First-principles data

Calculations on GeSiCSn [Cm] (+3% biaxial strain in the (001) plane, other dimensions held) with DFT-LDA yield a density of states within about 0.2 eV of the Fermi level of 0.048 states/eV per atom, an energy relative to the unstrained cell of 22.12 meV/atom and a mean in-plane stress, positive in tension of 6.288 GPa. Calculations on CrWN2 [R-3m] (on the lattice of CrNbN2) with GGA-PBEsol yield a mean distance to the nearest neighbour of 2.092 Å and a mean distance from the W site to its 6 nearest neighbours of 2.161 Å. With GGA-PBE, we obtain for the tungsten molybdenum oxide W2MoO9 [No. 65] ((001) in-plane biaxial strain of +2%) (remark: doubtful: the gap is so narrow that the bands may be inverted) a hole mass (harmonic mean over directions) of 1.960 m_e. With PET-OMat-S (machine-learned potential), we obtain for Ag2PbGeTe4 [No. 40] ((001) in-plane biaxial strain of -2.4%) an energy relative to the unstrained cell of 4.721 meV/atom and a mean in-plane stress, positive in tension of -0.987 GPa. With GGA-PBE, we obtain for CoNiSi2As2 [No. 160] (+2.4% shear deformation between [1-100] and [11-20]) a density of states within about 0.2 eV of the Fermi level of 0.457 states/eV per atom, an energy relative to the unstrained cell of 0.595 meV/atom and a shear stress of 0.550 GPa. Calculations on intermetallic LaGa2 [No. 191] (using the LaCu2 cell parameters) with GGA-PBEsol yield a density of states within about 0.2 eV of the Fermi level of 0.560 states/eV per atom and a mean Fermi velocity of 4.576 10⁵ m/s. Calculations on the cobalt zirconium silicide Co2ZrSi2 [No. 139] with GGA-PBEsol yield a volume of 13.1 Å³/atom. With GGA-PBEsol, we obtain for SnGe3O8 [Cmmm] a lattice constant a of 6.336 Å, a lattice constant b of 6.427 Å, a lattice constant c of 5.953 Å, a density of 6.364 g/cm³ and a mean distance to the nearest neighbour of 1.909 Å. With r²SCAN, we obtain for the chromium titanium vanadium carbide CrTi2VC4 [No. 12] an energy of formation of -0.61 eV/atom. Experiment gives MgS (cubic, Fm-3m) a density of 2.68 g/cm³ (theoretical density). Calculations on MgS (magnesium sulphide) [No. 186] with GGA-PBEsol yield a density of 2.077 g/cm³, a mean distance to the nearest neighbour of 2.445 Å, a lattice constant a of 4.001 Å, a lattice constant c of 26.01 Å and a mean distance from the Mg site to its 4 nearest neighbours of 2.446 Å. Calculations on the potassium thallium iron fluoride KTl2FeF6 [No. 225] with PBE+U yield a net moment of 0.50 μB/atom. With DFT-LDA, we obtain for an isolated sheet of zirconium tin telluride ZrSn2Te6 a work function of 5.32 eV. With GGA-PBE, we obtain for Te (tellurium) [No. 221] ((001) in-plane biaxial strain of -3.6%) a mean in-plane stress, positive in tension of -3.896 GPa. With DFT-LDA, we obtain for the cadmium tin iodide CdSnI4 [No. 12] a volume of 36.3 Å³/atom. With PBEsol+D3(BJ)+SOC, we obtain for In3GaSe2S2 [P3m1] a hole mass (harmonic mean over directions) of 0.176 m_e. Experiment gives unstrained WP (Pnma) a Debye temperature of 472 K (single crystal, calorimetric, low-temperature specific heat). With DFT-LDA, we obtain for WP (tungsten phosphide) [No. 109] (using the TaP cell parameters) (remark: doubtful: differences from other cells or methods may come from unequal k-meshes, smearings or other settings) an elastic constant C44 of 102.3 GPa, a Poisson's ratio (Hill average) of 0.266, a longitudinal speed of sound in a polycrystal of 5.297 km/s, a transverse speed of sound in a polycrystal of 2.990 km/s and an elastic Debye temperature of 399.0 K. Calculations on intermetallic NiCu2Zn [No. 123] (biaxially strained by +2% in the (001) plane, cell otherwise fixed) with r²SCAN yield a density of states within about 0.2 eV of the Fermi level of 0.278 states/eV per atom, a mean Fermi velocity of 6.559 10⁵ m/s, an energy relative to the unstrained cell of 9.846 meV/atom and a mean in-plane stress, positive in tension of 6.494 GPa. Calculations on LaYO3 (lanthanum yttrium oxide) [No. 156] with B3LYP yield a computed band gap of 5.97 eV. Calculations on a sheet of GeZrBi2Br2 (on the lattice of HfZrBi2Br2) with vdW-DF-cx yield a work function of 4.28 eV. Calculations on the scandium strontium tin oxide Sc2SrSnO6 [No. 146] with r²SCAN yield a mean electron mass of 0.55 m_e. Experimentally, unstrained SiO2 (P41212) has a highest zone-centre phonon of 1196 cm⁻¹ (powder, infrared spectroscopy). With GGA-PBE, we obtain for alpha-cristobalite silicon dioxide (-1% strain applied along the [001] axis) (remark: without LO-TO splitting) a top optical phonon of 1169 cm-1. With mBJ, we obtain for GeZr2TiO8 [No. 25] (remark: doubtful) a hole mass (harmonic mean over directions) of 1.691 m_e. Experiment gives GeO2 (α, tetragonal, P42/mnm) a density of 6.239 g/cm³ (293 K). Calculations on GeO2 (germania) [No. 139] with r²SCAN yield a density of 2.720 g/cm³, a mean distance to the nearest neighbour of 1.719 Å, a lattice constant a of 9.549 Å, a lattice constant c of 5.605 Å and a mean distance from the Ge site to its 4 nearest neighbours of 1.722 Å. With DFT-LDA, we obtain for the calcium zirconium cobalt silicide CaZrCo4Si4 [No. 12] (remark: doubtful: it includes the strain energy of another functional's geometry) an energy of formation of -0.72 eV/atom. Calculations on WO2Br2 (tungsten dibromide dioxide) [No. 51] with rev-vdW-DF2 yield a lattice constant a of 7.544 Å, a lattice constant b of 8.547 Å, a lattice constant c of 3.878 Å, a density of 4.989 g/cm³, a mean distance to the nearest neighbour of 2.086 Å and a shortest distance from O to its first shell of neighbours of 1.786 Å. With MACE-MPA-0 (machine-learned potential), we obtain for Re3Fe3Pd2 [Amm2] an energy of formation of 0.12 eV/atom. Calculations on the tantalum niobium antimonide TaNbSb2 [No. 44] with GGA-PBE yield a bulk modulus of 131 GPa. Calculations on SnO2 (stannic oxide) [No. 20] with GGA-PBEsol (remark: doubtful) yield a hole mass (harmonic mean over directions) of 7.421 m_e. With mBJ, we obtain for MgCdGeSiO6 [No. 146] (biaxially strained by +3% in the (0001) plane, cell otherwise fixed) a computed smallest direct gap of 4.632 eV. Measurements on unstrained BaMnSb2 (D023, I4/mmm) find a = 4.53, c = 24.34 Å. With GGA-PBEsol, we obtain for the barium manganese antimonide BaMnSb2 [No. 139] ((100) in-plane biaxial strain of -1.2%) a lattice constant c of 23.71 Å, a density of 6.390 g/cm³, a mean distance to the nearest neighbour of 2.980 Å, a shortest distance from Mn to its first shell of neighbours of 2.671 Å, a longest distance from Mn to its first shell of neighbours of 2.683 Å and a strain normal to the (100) plane of 0.886 %. Calculations on ZB gallium(III) arsenide (+1.6% strain along [110], no Poisson relaxation) with DFT-LDA yield an energy relative to the unstrained cell of 2.432 meV/atom and a uniaxial stress, positive in tension of 2.165 GPa. Calculations on the hafnium zirconium titanium oxide HfZrTi2O8 [No. 21] with GGA-PBEsol yield a lowest optical phonon at the zone centre (negative if imaginary) of -119.3 cm⁻¹, a mean electronic relative permittivity of 5.507 and a long-wavelength refractive index (mean over directions) of 2.347.